Task: estimate the PBE+D3(BJ) result for t-Te (+3% uniaxial deformation along [1$\bar{1}$00], cell otherwise fixed) (remark: without LO-TO splitting).
Answer: highest zone-center phonon 129 cm-1
Experimentally, unstrained Te (crystalline tellurium, P3121) has a highest zone-centre phonon of 142 cm⁻¹ (Raman scattering).

Q: What does LDA+U give for HfVO4 (space group P-4m2)?
A: The largest spin moment on one atom is 1.054 μB.

Q: What does PBEsol give for ScAlO$_{3}$ (space group R3c) (-3.6% uniaxial deformation along [0001], cell otherwise fixed)?
A: The energy relative to the unstrained cell is 10.68 meV/atom and the uniaxial stress, positive in tension is -9.283 GPa.

Task: estimate the PBE+D3(BJ) result for beta-InSe.
Answer: hole mass (harmonic mean over directions) 0.121 m_e, shear modulus (Hill average) 14.12 GPa, Young's modulus (Hill average) 36.01 GPa, elastic constant C11 62.46 GPa and elastic constant C12 20.60 GPa
Measurements on InSe (hexagonal) find a hole mass of 0.5 m_e (in the basal plane).

Q: What does WC give for a two-dimensional (2D) nanosheet of CoBr$_{2}$ (ε$_{xx}$ = +2.4%, other strain components zero, x ∥ shortest lattice vector)?
A: The density of states within about 0.2 eV of the Fermi level is 1.514 states/eV per atom, the spin polarisation near the Fermi level is -86.08 % and the largest spin moment on one atom is 2.402 μB.

Q: What does PBE give for Cd$_{4}$SSe$_{2}$Te (space group Pm) ([010] axis strained uniaxially by -0.75%) (remark: doubtful: the gap is so narrow that the bands may be inverted)?
A: The electron effective mass is 0.05 m_e.

Task: estimate the PBEsol result for Sr$_{2}$InVO$_{6}$ (space group P4/mmm).
Answer: density of states within about 0.2 eV of the Fermi level 0.077 states/eV per atom

Q: What does r2SCAN give for ilmenite-type MnGeO$_{3}$ (space group R$\bar{3}$) ([0001] axis strained uniaxially by -3.6%)?
A: The lattice constant a is 5.060 Å, the lattice constant c is 13.85 Å, the density is 5.695 g/cm³, the mean distance to the nearest neighbour is 1.914 Å, the shortest distance from O to its first shell of neighbours is 1.875 Å and the longest distance from O to its first shell of neighbours is 2.071 Å.
As measured, unstrained MnGeO3 (ilmenite, R-3) has a = 5.015, c = 14.331 Å. As measured, unstrained MnGeO3 (orthopyroxene, Pbca) has a density of 4.777 g/cm³ (calculated from lattice constants, X-ray diffraction).

Task: estimate the MS2 result for CoCuSn2 (space group P-3m1) (-1.5% biaxial strain in the (11-20) plane).
Answer: density of states within about 0.2 eV of the Fermi level 0.573 states/eV per atom and mean Fermi velocity 6.057 10⁵ m/s

Q: What does HSE06@PBE give for AgGaTe2 (space group I-42d)?
A: The computed smallest direct gap is 1.068 eV.
In experiments on AgGaTe2 (I-42d), the band gap is 1.31 eV (chalcopyrite, 300 K, direct).

Q: What does PBE give for Co$_{6}$AuGe$_{4}$ (space group R$\bar{3}$m)?
A: The volume is 12.8 Å³/atom.

Task: estimate the PBEsol result for Ca$_{2}$Ni$_{6}$P$_{5}$ (space group I4/mmm) ([001] axis strained uniaxially by -1.5%).
Answer: density of states within about 0.4 eV of the Fermi level 0.535 states/eV per atom, energy relative to the unstrained cell 1.911 meV/atom and uniaxial stress, positive in tension -3.077 GPa

Task: estimate the PBE result for ilmenite-type ZnSiO$_{3}$ (space group R$\bar{3}$).
Answer: formation energy -2.13 eV/atom
Experimentally, ZnSiO3 (phase not stated) has a formation enthalpy of -1260 kJ/mol (298 K).

Q: What does MACE-MPA-0 (machine-learned potential) give for PbCdTe$_{2}$ (space group C2/m)?
A: The formation energy is -0.36 eV/atom.

Task: estimate the PBE+D3 result for a two-dimensional (2D) nanosheet of GaSe.
Answer: computed smallest direct gap 1.970 eV

Q: What does optB86b-vdW give for SnSi3Ge4 (space group Amm2) (at 4 GPa)?
A: The computed band gap is 0.00 eV.

Q: What does PBE give for CaZn$_{5}$ (space group P6/mmm)?
A: The density is 5.678 g/cm³, the mean distance to the nearest neighbour is 2.708 Å, the lattice constant a is 5.426 Å, the lattice constant c is 4.209 Å and the mean distance from the Zn site to its first shell of neighbours is 2.653 Å.
Experiment gives it a = 5.39, c = 4.22 Å (D2d).

Q: What does GFN1-xTB (tight binding) give for simple cubic Ge?
A: The volume is 19.9 Å³/atom.
Experiment gives Ge (Fd-3m) a volume of 22.63 Å³/atom (298 K, diffraction).

Task: estimate the mBJ result for InHF2 (space group P4/mmm) (-2.4% biaxial strain in the (001) plane).
Answer: hole mass (harmonic mean over directions) 0.833 m_e

Task: estimate the PBE result for GaAlNP (space group R3m) (4 GPa).
Answer: volume 15.4 Å³/atom

Q: What does Stillinger-Weber (force field) give for CdHgSTe (space group R3m)?
A: The bulk modulus is 51 GPa.

Q: What does PBEsol give for tetragonal WO$_{3}$ (space group P4/ncc) (remark: doubtful)?
A: The hole mass (harmonic mean over directions) is 1.782 m_e.

Task: estimate the PBEsol result for In3AlGaN5 (space group Cm).
Answer: volume 13.5 Å³/atom

Q: What does r2SCAN+rVV10 give for TiMo$_{2}$TaTe$_{8}$ (space group Pmm2)?
A: The density is 7.571 g/cm³, the mean distance to the nearest neighbour is 2.739 Å, the lattice constant a is 3.618 Å, the lattice constant b is 13.84 Å, the lattice constant c is 6.315 Å and the mean distance from the Te site to its 3 nearest neighbours is 2.754 Å.